W2S3Se, sheet, +4% biaxial strain in its plane by MS2 (remark: doubtful) -> electron affinity 4.8 eV
CsK3Se6 [Cm] by PBEsol -> energy of formation -0.8 eV per atom
NaFeSn2O6 [C2/c], -1.6% biaxial strain in the (001) plane by MACE-MPA-0 (machine-learned potential) (remark: not the ground state) -> energy relative to the unstrained cell 2.116 meV/atom, mean in-plane stress, positive in tension -1.466 GPa
CuCdInO3 [P3m1], at 10 GPa by PBEsol -> volume 11 Å³ per atom
β-mercury sulfide [F$\bar{4}$3m] by PBEsol -> density 7.582 g/cm³, lattice constant a 5.885 Å [experiment: density = 7800 kg/m³ (metacinnabar), a = 5.852 Å (sphalerite, 298 K)]
MgCuO2 [P3m1], P3m1 order with 25% unlike pairs by PBEsol -> net moment 0.1 μB per atom
CoCu [P$\bar{6}$m2] by MEAM (force field) -> elastic constant C44 52.03 GPa, Poisson's ratio (Hill average) 0.354, longitudinal speed of sound in a polycrystal 5.673 km/s, transverse speed of sound in a polycrystal 2.695 km/s, elastic Debye temperature 398.6 K
CoNiB [Fmmm] by PBE -> density of states within about 0.2 eV of the Fermi level 0.803 states/eV per atom, spin polarisation near the Fermi level -19.64 %, largest spin moment on one atom 0.631 μB
HgZnSe2 [P63mc] by PBEsol -> volume 26 Å³ per atom
GaAl3N4 [P-4m2], at 20 GPa by HSE06@PBE -> computed smallest direct gap 4.703 eV [experiment: Al0.75Ga0.25N (alloy, wurtzite, P63mc): band gap = 5.25 eV (film, 300 K, deep-UV photoluminescence)]
Zr$_{3}$Fe$_{3}$C [Fd$\bar{3}$m] by PBE -> energy of formation -0.4 eV per atom
Mg$_{2}$SnSiO$_{6}$ [Cm] by r2SCAN (remark: doubtful) -> hole mass (harmonic mean over directions) 3.620 m_e
ordered Cd$_{0.8}$Hg$_{0.2}$S [P3m1] by PET-MAD-S 1.6 (machine-learned potential) -> energy of formation -0.7 eV per atom
cesium oxide (Cs$_{2}$O) [R$\bar{3}$m] by PBE -> volume 39 Å³ per atom [experiment: volume = 33.10 Å³/atom (diffraction)]
NbWO$_{4}$ [Cmmm] by PBE -> volume 12 Å³ per atom
gallium oxide (Ga$_{2}$O$_{3}$) [Pbcn], biaxial ε$_{∥}$ = -1.2%, (001) plane by PBEsol (remark: doubtful) -> hole mass (harmonic mean over directions) 1.803 m_e